* cubic Rb2NaMoF6 [Fm-3m]: r2SCAN+U number of 4p electrons per rubidium atom in filled states 6.0, occupied Rb 4p band center relative to the valence band maximum -9.74 eV, number of 4d electrons per molybdenum atom in filled states 3.9, occupied Mo 4d band center relative to the valence band maximum -2.48 eV, number of 2p electrons per fluorine atom in filled states 5.7, occupied F 2p band center relative to the valence band maximum -4.10 eV
* tetragonal K2NpF8 [I4/mmm]: r2SCAN+U size of the spin moment per neptunium atom with spin-orbit interaction included 0.86 μB, total spin magnetic moment with spin-orbit coupling 0.90 μB per formula unit
* Pd8PtSb2 [C2/m]: r2SCAN ⟨q_Bader⟩(Pd) -0.13 e, ⟨q_Bader⟩(Pt) -0.30 e, ⟨q_Bader⟩(Sb) 0.69 e
* Cs2NaGdI6 [Fm-3m]: r2SCAN+rVV10 density of states effective mass for electrons 26 m₀, N_C (300 K) 3.3e+21 cm^-3, splitting between the lowest CB and the next like-spin CB 0.04 eV, spin splitting between the conduction band edges 0.71 eV, hole effective mass m_p* 1.3 m₀, effective hole mass for density of states calculations 4.9 m₀
* hexagonal molybdenum ditelluride [P6_3mc]: r2SCAN+rVV10 bulk modulus B_0 38 GPa; vs experiment: MoTe2 (P63/mmc): bulk modulus = 39.41 GPa (powder, synchrotron X-ray diffraction in a diamond anvil cell)
* tetragonal RbAtF [I4/mmm]: r2SCAN+rVV10 rubidium electric field gradient (V_zz) -0.98 ×10²¹ V/m², Rb quadrupolar asymmetry parameter η_Q 0.00, size of the Rb NMR quadrupolar coupling C_Q 3.16 MHz, highest NQR transition frequency for Rb 1.58 MHz, astatine electric field gradient (V_zz) 278 ×10²¹ V/m², At quadrupolar asymmetry parameter η_Q 0.00
* Sc3Mn2IrGe3 [Amm2]: r2SCAN elastic modulus c44 74.6 GPa, elastic modulus c55 83.3 GPa, elastic modulus c66 77.4 GPa
* La3Y3Au4 [Amm2]: r2SCAN μ_0M 0.019 T, degree of spin polarisation at the Fermi energy 4 %
* Sc6Ge2Te3Se [C2/m]: r2SCAN number of 3d electrons per scandium atom in filled states 1.8, scandium 3d band centre (filled states only, Fermi level at zero) -2.69 eV, number of 4s electrons per germanium atom in filled states 1.4, germanium 4s band centre (filled states only, Fermi level at zero) -8.67 eV, number of 4p electrons per germanium atom in filled states 3.5, germanium 4p band centre (filled states only, Fermi level at zero) -2.18 eV
* cubic TmPt2 [Fd-3m]: r2SCAN ε_2 at 3 eV excluding the intraband (Drude) term 13, ε_2 at 5 eV excluding the intraband (Drude) term 5.9
* orthorhombic Mn6CoRu [Cmmm]: r2SCAN V/N 13 A^3/atom
* La2PtAs [Cmcm]: r2SCAN+rVV10 La-5d N(E_F) per eV per La atom 1.01, La-4f N(E_F) per eV per La atom 0.080, Pt-5d N(E_F) per eV per Pt atom 0.15, As-4s N(E_F) per eV per As atom 0.006, As-4p N(E_F) per eV per As atom 0.092
* LaMg5Pd2 [Immm]: r2SCAN spectral width of the indefinite-permittivity range 0.00 eV, ⟨ε_2^inter⟩ (800–2500 nm) 44
* BiHgSbS4 [C2/m]: r2SCAN+rVV10 bismuth electric field gradient (V_zz) -17.2 ×10²¹ V/m², Bi quadrupolar asymmetry parameter η_Q 0.29, size of the Bi NMR quadrupolar coupling C_Q 175 MHz, highest NQR transition frequency for Bi 29.0 MHz, antimony electric field gradient (V_zz) -22.3 ×10²¹ V/m², Sb quadrupolar asymmetry parameter η_Q 0.03
* Rh2Zn11 [I-43m]: r2SCAN rhodium electric field gradient (V_zz) -1.09 ×10²¹ V/m², Rh quadrupolar asymmetry parameter η_Q 0.00
* VPd9Bi2 [P4/mmm]: r2SCAN vanadium electric field gradient (V_zz) -2.25 ×10²¹ V/m², V quadrupolar asymmetry parameter η_Q 0.00, size of the V NMR quadrupolar coupling C_Q 2.83 MHz, highest NQR transition frequency for V 0.606 MHz, bismuth electric field gradient (V_zz) 4.32 ×10²¹ V/m², Bi quadrupolar asymmetry parameter η_Q 0.00